- cubic vanadium silicide (VSi) [Fm3̄m, #225]: AM05 V/N 14 Å³ per atom
- ZrCo6P4 [P-6m2]: WC N(E) within ~0.4 eV of EF 0.678 states/eV per atom
- orthorhombic Ti₂Co₂SiGe [Pmc2₁, #26], ordered, space group Pmc21, 25% unlike pairs: BEEF-vdW (remark: doubtful: it includes the strain energy of another functional's geometry) formation energy per atom -0.7 eV/atom
- orthorhombic Mn-Fe compound MnFe₃ [Pmmn, #59]: mTASK N(E) within ~0.2 eV of EF 0.764 states/eV per atom, spin polarization near the Fermi level -68.13 %, max. atomic spin moment ms 3.379 μ_B
- trigonal strontium ruthenium cobalt oxide (SrRuCoO₆) [P3̄1m, #162]: EV93 N(E) within ~0.4 eV of EF 0.545 states/eV per atom, spin polarization near the Fermi level -35.57 %, max. atomic spin moment ms 1.123 μ_B
- tetragonal cadmium magnesium sulfide (CdMgS₂) [I4̄2d, #122]: MN15 calculated E_gap 4.5 eV
- hexagonal Co-Ni compound Co₃Ni [P6₃/mmc, #194]: GGA-PBEsol net spin moment 1.4 Bohr magnetons per atom
- C14H30Cl2N4O8 [P1], at 3 GPa: PET-MAD-S 1.6+D3(BJ) (machine-learned potential) lowest optical phonon frequency at Γ (imaginary shown as negative) 34.25 cm⁻¹
- Ca3GeO [Imma]: r2SCAN50 calculated smallest direct gap 2.428 eV; vs experiment: optical gap 0.8 eV (from a Tauc plot for a direct gap, at room temperature, by diffuse reflectance, on a pressed powder)
- tetragonal gadolinium palladium silicide (GdPd₂Si₂) [I4/mmm, #139], -4.5% uniaxial strain parallel to [001]: LDA (VWN) net spin moment 1.4 Bohr magnetons per atom
- cubic lutetium vanadium copper oxide (LuV₄Cu₃O₁₂) [Im3̄, #204]: r²SCAN N(E) within ~0.4 eV of EF 0.340 states/eV per atom, spin polarization near the Fermi level 98.65 %, isotropic shear modulus μ (Hill approximation) 112.8 GPa, aggregate Young's modulus Y (VRH) 292.9 GPa, elastic stiffness c11 417.2 GPa, elastic stiffness c12 154.7 GPa
- trigonal lead cadmium tin telluride (PbCdSnTe₃) [P3m1, #156], biaxially strained by +1.2% in the (0001) plane: HSE calculated E_gap 0.3 eV
- trigonal InGa₃B₄Se₈ [P3m1, #156]: r2SCAN+D3(BJ) average electron effective mass 0.45 m_0
- cubic Co-Cu compound CoCu₃ [Pm3̄m, #221]: MN15-L N(E) within ~0.2 eV of EF 0.642 states/eV per atom, average Fermi velocity 3.831 10⁵ m/s, spin polarization near the Fermi level -60.28 %, max. atomic spin moment ms 2.121 μ_B
- CdS [P3m1]: HSE calculated E_gap 2.1 eV; vs experiment: CdS (phase not stated): band gap 2.4 eV (direct, bulk)
- MgBePb4S6 [Cm]: PET-MAD-S 1.6 (machine-learned potential) V/N 26 Å³ per atom
- trigonal titanium molybdenum tantalum oxide (TiMoTaO₆) [P3̄1c, #163], +3% uniaxial strain parallel to [112̄0]: PBEsol+DMFT calculated E_gap 1.7 eV
- orthorhombic C₂H₆Cl₅TaTe [Cmc2₁, #36]: HSE06+D3(BJ) calculated E_gap 2.7 eV
- MgCdHfO4 [Imma]: HSE calculated E_gap 4.3 eV
- orthorhombic YPdGeSi [Cmcm, #63]: WC calculated E_gap 0.0 eV
- MoFe7 [P-6m2]: PET-OMat-S (machine-learned potential) elastic stiffness c44 85.04 GPa, polycrystalline Poisson's ratio ν (Hill average) 0.221, isotropic aggregate VP 5.345 km s⁻¹, polycrystalline shear wave velocity 3.198 km s⁻¹, elastic Debye temperature θD 472.6 K
- orthorhombic vanadium nickel silicide (VNiSi₃) [Cmmm, #65]: r²SCAN V/N 14 Å³ per atom
- MoPt3Cu2 [P4/mmm], -1% biaxial strain in the (001) plane: GGA-PBEsol (remark: doubtful) N(E) within ~0.2 eV of EF 0.582 states/eV per atom
- orthorhombic gallium aluminum sulfide (GaAlS₃) [Cmc2₁, #36], biaxially strained by -0.75% in the (010) plane: HSE06+D3 lattice parameter a 3.564 Å, b 18.82 Å, cell length c 5.813 Å, calculated density 3.285 g/cm³, average nearest-neighbour interatomic distance 2.267 Å, shortest bond length from Al to its first coordination sphere 2.349 Å
- rhombohedral copper aluminum indium oxide (Cu₂AlInO₄) [R3̄m, #166]: r2SCAN+D3(BJ)-ATM formation energy per atom -1.7 eV/atom
- orthorhombic bismuth indate [Pna2₁, #33], +2.25% (100) biaxial strain, out-of-plane dimension fixed: HSE calculated smallest direct gap 4.292 eV, median energy of optical transitions 7.223 eV
- cubic BaSrZrTiO₆ [F4̄3m, #216], +4.5% uniaxial strain parallel to [001]: PBEsol+U calculated E_gap 2.5 eV
- cubic scandium titanium oxide (Sc₃TiO) [Pm3̄m, #221]: r2SCAN+SOC (remark: not the ground state; doubtful: differences from other cells or methods may come from unequal k-meshes, smearings or other settings) max. atomic spin moment ms 1.324 μ_B
- trigonal Fe-Ni compound Fe₇Ni₂ [P3̄m1, #164], biaxially strained by +2.4% in the (0001) plane: MEAM (force field) V/N 12 Å³ per atom
- Cu6Ge [R-3m]: PET-MAD-S 1.6 (machine-learned potential) lowest optical phonon frequency at Γ (imaginary shown as negative) 86.99 cm⁻¹
- rhombohedral carbon ditelluride [R3̄c, #167], P = 1 GPa: rVV10 V/N 31 Å³ per atom
- MgCd2Zn2O5 [I-4m2], +1.6% biaxial strain in the (001) plane, other dimensions held: GGA-PBEsol strong optical absorption onset E_onset at 10 μm⁻¹ 2.096 eV, reflectance at 589 nm 14.48 %, index of refraction n for 589 nm light 2.094, extinction coefficient k at 589 nm 0.470, index of refraction n for 193 nm light 1.968, extinction coefficient k at 193 nm 0.653